orthorhombic ordered Ge₀.₅Si₀.₅O₂ in C222₁, biaxially strained by +1% in the (010) plane by MACE-MPA-0 (machine-learned potential) (remark: without LO-TO splitting) → ω_max(Γ) 1067 cm⁻¹
tetragonal NiPtRuFe₃ in P4mm by SevenNet-l3i5 (machine-learned potential) (remark: not the ground state; without LO-TO splitting) → ω_max(Γ) 375 cm⁻¹
cubic TiSrO₃, (001)-plane biaxial strain: +3%, cell clamped out of plane by DFT-PBEsol (remark: without LO-TO splitting) → ω_max(Γ) 499 cm⁻¹; vs measured: unstrained TiSrO3 (cubic perovskite, Pm-3m): highest zone-centre phonon 546.1 cm⁻¹ (single crystal, 300 K, FTIR reflectivity)
orthorhombic AgNO₂ in Imm2, -1.2% strain applied along the [100] axis by r2SCAN+D3(BJ) (remark: without LO-TO splitting) → ω_max(Γ) 1323 cm⁻¹
monoclinic CuNiCo in C2 by MACE-MPA-0 (machine-learned potential) (remark: without LO-TO splitting) → ω_max(Γ) 256 cm⁻¹
Cd2SSe in P3m1, at 2 GPa by PBE+D4 (remark: without LO-TO splitting) → ω_max(Γ) 275 cm⁻¹
rhombohedral LaCsS₂ in R-3m, biaxially strained by +1% in the (0001) plane by DFT-PBEsol (remark: without LO-TO splitting) → ω_max(Γ) 234 cm⁻¹
tetragonal ZrIrP₂ in P4/nmm by DFT-r2SCAN (remark: without LO-TO splitting) → ω_max(Γ) 377 cm⁻¹